Formula & Space group & System & experiment & Theory & Result \\
\hline
Ba7I2F12 & I4/mmm & - & - & r2SCAN+rVV10 & hole polaron level depth (ε_pol − E_VBM) 1.53 eV; hole self-trapping energy 0.50 eV; hole polaron migration barrier 0.08 eV \\
Ca3N2 & C2/m & - & Ca3N2 (Ia-3): formation enthalpy = -430 kJ/mol & r2SCAN meta-GGA & formation enthalpy -0.89 eV per atom \\
BaSc35As25S10 & Pmmm & - & - & r2SCAN meta-GGA & formation enthalpy -1.72 eV per atom \\
SnGeClF3 & P2_13 & - & - & r2SCAN+rVV10 & formation enthalpy -2.04 eV per atom \\
YCo4Al & Cccm & - & YCo4Al (alloy, P6/mmm): ordered moment = 1.5 μB (for Co, 2 K, powder neutron diffraction); YCo4Al (alloy, P6/mmm): saturation moment per atom = 0.7 μB (4 K, magnetisation to 9 T) & r2SCAN meta-GGA & maximum local magnetic moment 1.89 μ_B; μ0M 0.84 T; abs(P(EF)) 29 %; lowest energy among non-FM spin configurations, referenced to FM 77.8 meV per magnetic atom \\
WBSe3 & R3m & - & - & HSEsol & calculated energy band gap 1.93 eV \\
Y4Si2O7S3 & I4_1/amd & - & - & r2SCAN meta-GGA & formation enthalpy -3.17 eV per atom \\
Ti3Al7Ge2 & C2/m & - & - & r2SCAN meta-GGA & density 4.26 g cm⁻³; formation energy with respect to competing phases 7 meV per atom; atomisation energy per atom 4.32 eV per atom; electronic density of states at the Fermi level N(EF) 0.26 per eV per atom \\
β-NiGa & - & (111) surface, nonmagnetic calculation & - & r2SCAN meta-GGA & γ_surf 1.42 J/m² \\
Al2SiC & R-3m & - & - & r2SCAN meta-GGA & density 3.10 g cm⁻³; atomisation energy per atom 4.83 eV per atom; electronic density of states at the Fermi level N(EF) 0.144 per eV per atom \\
La3Lu3MoSb2 & P-62m & - & - & DFT (PBEsol) & shear modulus μ 34 GPa; Young's modulus of elasticity 87 GPa \\
AgCuZnSnTe4 & I-4 & (123) surface & - & r2SCAN+rVV10 & γ_surf 0.49 J/m² \\
Y11AgGa20O48 & C2 & - & - & r2SCANh & calculated energy band gap 1.55 eV \\
MgBe2Te3 & Cmc2_1 & - & - & r2SCAN+rVV10 & formation energy with respect to competing phases 34 meV per atom \\
MnP-type PtGe & - & (210) surface & - & r2SCAN meta-GGA & γ_surf 1.07 J/m² \\
MgZn2F6 & P4_2/mnm & - & - & r2SCAN meta-GGA & bulk elastic modulus 113 GPa \\